Crystal  Symmetry  Case  Method  Remark  Result  lab value
(111) fluorite-type NiSi2 surface  -  12.6 Å thick layer  DFT-PBE  -  density of states N(E) averaged over approximately EF ± 0.2 eV 0.320 states/eV per atom  -
Cu  -  (111) film, about 8 Å thick, with Al for the outermost Cu  DFT-PBE  -  average nearest-neighbor distance 2.568 Å; distance between the outermost atomic planes 6.524 Å; distance from a substituent to the closest unsubstituted atom of the slab 2.642 Å  -
half-Heusler LuNiSb  F-43m  -  DFT-PBEsol  -  average volume per atom 19.6 Å³/atom  volume 20.04 Å³/atom (diffraction)
Hf2Zr2C3N  R-3m  -  PET-MAD-S 1.6 (machine-learned potential)  without LO-TO splitting  highest optical phonon frequency at Γ 648 cm^-1  -
(100) CuSe2 surface  Pnnm  5.1 Å thick layer  DFT-r2SCAN  -  density of states N(E) averaged over approximately EF ± 0.2 eV 0.600 states/eV per atom  -
Ca2Au2Pb  P4/mbm  (100) surface, 11.9 Å film  DFT (LDA)  -  calculated electronic band gap 0.00 eV  -
Ga2In2AsSb3  Cm  -  PET-OMat-S (machine-learned potential)  -  average volume per atom 31.4 Å³/atom  -
Sr2ZrTiO6  I4/m  (100) surface, 5.7 Å film  MACE-MPA-0 (machine-learned potential)  -  γ_surf 0.76 J m-2  -